Computed values

According to rSCAN, rock salt InP(110) (9.7 Å slab) has a density of states within about 0.2 eV of the Fermi level of 0.464 states/eV per atom.

According to DFT (PBEsol), Pd (space group Fm-3m) has a volume of 14.5 Å³ per atom. When it is measured, the volume is 14.71 Å³/atom (diffraction).

At the HSE06@PBE level, Cs2PdPt2Se4(110) (space group Fmmm, orthorhombic) (5.7 Å slab) (remark: doubtful: the cells may differ in a second way, such as a distortion that only some of them made, so their differences needn't come from the stated change) shows an ionization energy of 4.14 eV.

According to DFT (r2SCAN), a neutral As vacancy (site 2 of 5) in In8P3As5 (space group Pm) (32-atom cell) has a mean outward shift of the defect site's first shell of neighbours of -0.179 Å and a largest shift of a host atom of 0.560 Å.

According to DFT (LDA), the point defect Ta_W in NbWSSe3 (space group P3m1, trigonal) (site fraction 1/4) (remark: doubtful: it includes the strain energy of another functional's geometry) has a substitution energy of -0.58 eV.

According to DFT (PBEsol), ordered Y3Ta0.5Nb0.5O7 (space group C2/m, monoclinic) has a volume of 12.9 Å³ per atom.

At the DFT (PBEsol) level, a neutral Hf vacancy in HfZrTi2N4 (space group Pmmm) (32-atom cell, from the pure elements) shows a formation energy of 4.03 eV.

At the DFT (PBEsol) level, a (0001)-oriented slab of Al2O3 (ca. 9 Å thick, outermost aluminum exchanged for indium) shows an ionization energy of 4.57 eV.